{"formula": "SnSiO₄(100)", "sg": "P-42₁m", "case": "9.1 Å slab", "xc": "PBE", "electron affinity (EA) [eV]": 5.55}
{"formula": "BiInSe3", "sg": "R3m", "case": "sheet, 3 layers", "xc": "HSE06@PBE", "remark": "doubtful", "electron affinity (EA) [eV]": 5.19}
{"formula": "LaIn₃(111)", "sg": "Pm-3m", "case": "8.3 Å slab", "xc": "SevenNet-0 (machine-learned potential)", "surface energy per unit area [J/m²]": 0.55}
{"formula": "GaAl₄P₅", "sg": "Imm2", "case": "neutral P-on-Al antisite (site 2 of 2), 30-atom simulation cell, with respect to the elemental phases", "xc": "WC", "remark": "doubtful: it includes the strain energy of another functional's geometry", "E_form [eV]": 2.91}
{"formula": "NbNO(100)", "sg": "I4₁md", "case": "5.9 Å slab", "xc": "PBEsol", "electron affinity (EA) [eV]": 5.05}
{"formula": "AgPS3", "sg": "C2/m", "xc": "SevenNet-0 (machine-learned potential)", "cell volume per atom [Å³/atom]": 24.6, "measured": "volume 21.13 Å³/atom (diffraction)"}
{"formula": "Al₃AsSb₂(010)", "sg": "Imm2", "case": "19.1 Å slab", "xc": "r2SCAN", "surface energy per unit area [J/m²]": 0.66}
{"formula": "NiO", "sg": "P42/mmc", "xc": "r2SCAN", "remark": "doubtful: it includes the strain energy of another functional's geometry", "formation energy [eV per atom]": -1.09, "measured": "NiO (Fm-3m): formation enthalpy -244 kJ/mol (298 K)"}